Computed values

formula & symmetry & system & theory & volume per atom [Å^3/atom] & lab value \\
\hline
hexagonal CrMoP$_{2}$ & P$\bar{6}$m2 & superlattice with a 2 + 2 repeat & DFT-PBEsol & 13.1 & - \\
Sr2Ca2NiCo3 & Pm & 2 + 2 superlattice & DFT-PBEsol & 22.9 & - \\
4H-ZnSe & - & - & DFT (r2SCAN) & 22.7 & ZnSe (F-43m): volume = 22.55 Å³/atom (diffraction) \\
tetragonal Cu$_{2}$AlFeS$_{4}$ & I$\bar{4}$ & - & SevenNet-l3i5 (machine-learned potential) & 18.6 & - \\
tetragonal Ta$_{3}$Ni$_{2}$ & I4/mmm & - & EAM (force field) & 15.1 & - \\
hexagonal Cu$_{5}$In & P$\bar{6}$2m & - & DFT-PBEsol & 12.9 & - \\
monoclinic Y$_{2}$SiGe & C2/m & superlattice with a 2 + 2 repeat & PET-OMAD-S (machine-learned potential) & 21.5 & - \\
AgCdInS3 & Cm & - & PET-OMat-S (machine-learned potential) & 25.6 & - \\
trigonal ScAgCdP$_{2}$ & P3m1 & - & DFT-PBEsol & 18.7 & - \\
rhombohedral CdInSbSe & R3m & - & DFT (r2SCAN) & 32.2 & - \\
TiCrMn & I4mm & - & SCAN & 12.4 & - \\
tetragonal In$_{2}$BPBi$_{2}$ & I$\bar{4}$m2 & - & DFT-PBEsol & 27.3 & - \\